{"formula": "BaAuBi", "sg": "#216", "xc": "r²SCAN", "magnetic moment [Bohr magnetons per atom]": 0.00}
{"formula": "BaAl3", "sg": "#63", "case": "compare: mixture", "xc": "LDA", "LDA equilibrium volume [Å³ per atom]": 24.58, "E_form calculated within the LDA [eV atom⁻¹]": -0.243}
{"formula": "Si: silicon with 1 F and 1 Sn added, and 3 Si removed, in charge state −1, structure 1486ff", "xc": "r²SCAN", "E_rel (start = 0) [eV]": -1.43}
{"formula": "Th3WN6", "sg": "P1", "xc": "r²SCAN", "magnetic moment [Bohr magnetons per atom]": 0.00}
{"formula": "D022 TaPd3", "xc": "r²SCAN", "volume per atom [Å³ per atom]": 15.2, "experimental value": "volume = 15.01 Å³/atom (diffraction)"}
{"formula": "YZrSi2", "sg": "#11", "xc": "GGA-PBE", "theoretical density [g/cm³]": 5.01, "formation energy ΔEcp relative to the most competing phases [meV atom⁻¹]": 29, "energy of cohesion [eV atom⁻¹]": 5.75, "electronic density of states at the Fermi level N(EF) [per eV per atom]": 0.42}
{"formula": "Cs2PdI2Cl4(213) surface", "sg": "#139", "xc": "r2SCAN+rVV10", "E_surf [J/m²]": 0.25}
{"formula": "MgSnI4", "sg": "P3m1", "xc": "r2SCAN+rVV10", "ΔEf [eV atom⁻¹]": -0.82}
{"formula": "BaRh(11-20) surface", "sg": "#194", "xc": "GGA-PBE", "workfunction [eV]": 2.42}
{"formula": "Pd grown at 0.5 ML/s on Pd(100) held at 385 K", "xc": "PBE hop and exchange barriers with kinetic Monte Carlo", "atoms embedded in the seed layer by exchange [%]": 0.0}
{"formula": "YOAt", "sg": "#166", "xc": "HSE06+D3", "theoretical direct band gap [eV]": 2.36, "theoretical density [g/cm³]": 7.49, "formation energy ΔEcp relative to the most competing phases [meV atom⁻¹]": 103}
{"formula": "L10 PtZn(101) surface", "xc": "r²SCAN", "E_surf [J/m²]": 1.47}
{"formula": "Pb2GeClF5", "sg": "Cm", "xc": "HSE06+D3", "volume per atom [Å³ per atom]": 16.8}
{"formula": "MgZr", "sg": "#221", "xc": "r²SCAN", "ΔEf [eV atom⁻¹]": 0.08}
{"formula": "Hf5Cd2Sn3B6", "sg": "#156", "xc": "r²SCAN", "volume per atom [Å³ per atom]": 15.5}
{"formula": "surface with HO–Si(CH2)–O–Si–CCH dimers under +1.5% strain", "xc": "GGA-PBE", "strain and crowding energy E_strain+crowding [eV per dimer]": 0.96}